We ran PBEsol on CdHgSSe [R3m, #160] (-3% biaxial strain in the (0001) plane) and found that its lowest optical phonon frequency at Γ (imaginary shown as negative) is 25.42 cm-1. We ran PBEsol on AlBN2 [P3m1, #156] (-4.5% biaxial strain in the (0001) plane, other dimensions held) and found that its lowest optical phonon frequency at Γ (imaginary shown as negative) is 292.4 cm-1 and its one-third of the trace of the high-frequency dielectric tensor is 4.954. When HgZnSSe [R3m, #160] (-3.6% uniaxial strain along [0001]) is calculated with PET-OMAD-S (machine-learned potential), the lowest optical phonon frequency at Γ (imaginary shown as negative) is 29.41 cm-1. We ran WC on a two-dimensional structure of niobium(IV) sulfide and found that its lowest optical phonon frequency at Γ (imaginary shown as negative) is 211.5 cm-1. We ran PBEsol on LiCuHgI4 [P222] and found that its lowest optical phonon frequency at Γ (imaginary shown as negative) is 31.92 cm-1. When ordered AlP0.5Sb0.5 [R3m, #160] (at 2 GPa) is calculated with RPBE, the lowest optical phonon frequency at Γ (imaginary shown as negative) is 73.30 cm-1. We ran PET-OMat-S (machine-learned potential) on TaV3O8 [Cmmm, #65] and found that its lowest optical phonon frequency at Γ (imaginary shown as negative) is 66.94 cm-1. We ran PET-OMat-S (machine-learned potential) on lithium nickel dioxide [P-4m2, #115] and found that its lowest optical phonon frequency at Γ (imaginary shown as negative) is -70.27 cm-1. We ran PBE on YRh3C [Pm-3m, #221] (+1.5% uniaxial strain along [111]) and found that its lowest optical phonon frequency at Γ (imaginary shown as negative) is 103.0 cm-1. We ran Tersoff (force field) on 4H-germanium [P63/mmc, #194] (+2.25% biaxial strain in the (10-10) plane) and found that its lowest optical phonon frequency at Γ (imaginary shown as negative) is 74.53 cm-1. When BeHgS2 [P4/mmm] is calculated with PBE, the lowest optical phonon frequency at Γ (imaginary shown as negative) is -367.4 cm-1. We ran SevenNet-0+D3(BJ) (machine-learned potential) on MoSSe [P-6m2, #187] (+1.5% biaxial strain in the (0001) plane, other dimensions held) and found that its lowest optical phonon frequency at Γ (imaginary shown as negative) is 15.08 cm-1. When GaZn [P4/mmm, #123] (on the lattice of AgZn) is calculated with LDA, the lowest optical phonon frequency at Γ (imaginary shown as negative) is 144.0 cm-1. When ordered In0.5Ga0.5P [P3m1, #156] (-4.5% biaxial strain in the (0001) plane) is calculated with GFN1-xTB (tight binding), the lowest optical phonon frequency at Γ (imaginary shown as negative) is 34.94 cm-1. We ran PBEsol on β-quartz GeO2 [P6222] and found that its lowest optical phonon frequency at Γ (imaginary shown as negative) is -110.9 cm-1, its one-third of the trace of the high-frequency dielectric tensor is 2.776, its n_avg (long-wavelength limit, mean over directions) is 1.666 and its extraordinary minus ordinary refractive index is 0.011. Experiment gives GeO2 (P42/mnm) an electronic permittivity of 4.1 (in the basal plane). Experiment gives GeO2 (hexagonal, P3121) a size of the birefringence of 0.04. Experiment gives GeO2 (quartz, P3121) a refractive index of 1.735. We ran PET-OMAD-S (machine-learned potential) on In2Ga2SeTe3 [Fmm2, #42] (-1.2% biaxial strain in the (001) plane) and found that its lowest optical phonon frequency at Γ (imaginary shown as negative) is -31.87 cm-1. We ran PBEsol on ordered Sn0.25Si0.75O2 [P2/m, #10] and found that its lowest optical phonon frequency at Γ (imaginary shown as negative) is 172.8 cm-1, its one-third of the trace of the high-frequency dielectric tensor is 3.778 and its n_avg (long-wavelength limit, mean over directions) is 1.944. We ran PBEsol on ZnCr2O4 [Fd-3m] (-2.4% biaxial strain in the (001) plane) (remark: not the ground state) and found that its lowest optical phonon frequency at Γ (imaginary shown as negative) is 173.3 cm-1. We ran PBE on a sheet of WTe2 (+1.6% uniaxial strain in its plane, at right angles to a shortest lattice vector, other dimensions held) and found that its lowest optical phonon frequency at Γ (imaginary shown as negative) is 117.1 cm-1. We ran GFN1-xTB (tight binding) on Al8As7Bi [Pmm2, #25] and found that its lowest optical phonon frequency at Γ (imaginary shown as negative) is -48.78 cm-1. We ran PET-MAD-S 1.6 (machine-learned potential) on MgCu7S6Se2 [P3m1, #156] and found that its lowest optical phonon frequency at Γ (imaginary shown as negative) is 22.64 cm-1. We ran MACE-MPA-0+D3(BJ) (machine-learned potential) on Zr3Ge3N8 [Imm2] and found that its lowest optical phonon frequency at Γ (imaginary shown as negative) is 73.99 cm-1. We ran PET-MAD-S 1.6+D3(BJ) (machine-learned potential) on ZrSn4S8Se2 [P3m1, #156] and found that its lowest optical phonon frequency at Γ (imaginary shown as negative) is 15.18 cm-1. We ran PBE on B2 nickel monoaluminide [Pm-3m, #221] (-1.6% uniaxial strain along [001]) and found that its lowest optical phonon frequency at Γ (imaginary shown as negative) is 290.3 cm-1.